cubic BiNiSe (space group P2_13) was studied in DFT-r2SCAN, where its dimensionless electron–phonon coupling (EPC) strength λ equals 0.30, its partial λ of the lowest three phonon branches relative to λ_tot equals 10 %, its superconducting transition temperature equals 0.00 K, its anisotropic Tc equals 0.00 K, its renormalized Sommerfeld coefficient γ0(1 + λep) equals 5.5 mJ/(K² mol of formula units) and its density of states at the Fermi level for both spins equals 0.61 per eV per atom.
orthorhombic Pd3Te2 (space group Cmcm) was studied in PBEsol + spin-orbit coupling, where its dimensionless electron–phonon coupling (EPC) strength λ equals 0.71, its partial λ of the lowest three phonon branches relative to λ_tot equals 26 %, its superconducting transition temperature equals 2.6 K, its anisotropic Tc equals 2.8 K, its McMillan Tc equals 2.9 K and its Tc^AD equals 3.0 K.
Within DFT-r2SCAN, orthorhombic CaRhSn2 (space group Cmcm) is found to have a dimensionless electron–phonon coupling (EPC) strength λ of 0.29, a partial λ of the lowest three phonon branches relative to λ_tot of 24 %, a superconducting transition temperature of 0.00 K, an anisotropic Tc of 0.00 K, a renormalized Sommerfeld coefficient γ0(1 + λep) of 4.3 mJ/(K² mol of formula units) and a density of states at the Fermi level for both spins of 0.35 per eV per atom.
Within DFT-r2SCAN, orthorhombic Sc4GeTe3 (space group Cmmm) is found to have a dimensionless electron–phonon coupling (EPC) strength λ of 0.27, a partial λ of the lowest three phonon branches relative to λ_tot of 14 %, a superconducting transition temperature of 0.00 K, an anisotropic Tc of 0.00 K, a renormalized Sommerfeld coefficient γ0(1 + λep) of 12 mJ/(K² mol of formula units) and a density of states at the Fermi level for both spins of 0.51 per eV per atom.
As measured, Ru7B3 (P63mc) has an electron–phonon coupling constant of 0.48 (hexagonal Ru7B3, ceramic, by McMillan's formula, specific heat and Tc) and a superconducting temperature of 2.58 K. hexagonal Ru7B3 (space group P6_3mc) was studied in DFT-r2SCAN, where its dimensionless electron–phonon coupling (EPC) strength λ equals 0.95, its partial λ of the lowest three phonon branches relative to λ_tot equals 11 %, its superconducting transition temperature equals 12 K, its anisotropic Tc equals 12 K, its McMillan Tc equals 12 K and its Tc^AD equals 13 K.
hexagonal CaNiAl9 (space group P6_3/mmc) was studied in DFT-r2SCAN, where its dimensionless electron–phonon coupling (EPC) strength λ equals 0.34, its partial λ of the lowest three phonon branches relative to λ_tot equals 18 %, its superconducting transition temperature equals 0.00 K, its anisotropic Tc equals 0.10 K, its renormalized Sommerfeld coefficient γ0(1 + λep) equals 9.8 mJ/(K² mol of formula units) and its density of states at the Fermi level for both spins equals 0.28 per eV per atom.
Within DFT-r2SCAN, Zr2CuSb3 (space group P-4m2) is found to have a dimensionless electron–phonon coupling (EPC) strength λ of 0.37, a partial λ of the lowest three phonon branches relative to λ_tot of 31 %, a superconducting transition temperature of 0.13 K, an anisotropic Tc of 0.12 K, a McMillan Tc of 0.15 K and a Tc^AD of 0.15 K.
In experiments on ScPd2Sn (Fm-3m), the electron–phonon coupling constant is 0.52 (polycrystal, by McMillan's formula, inverted McMillan formula from Tc and the Debye temperature) and the superconducting temperature is 2.25 K (BiF3 type). Heusler ScPd2Sn was studied in DFT-r2SCAN, where its dimensionless electron–phonon coupling (EPC) strength λ equals 0.75, its partial λ of the lowest three phonon branches relative to λ_tot equals 65 %, its superconducting transition temperature equals 2.7 K, its anisotropic Tc equals 3.0 K, its McMillan Tc equals 2.9 K and its Tc^AD equals 3.0 K.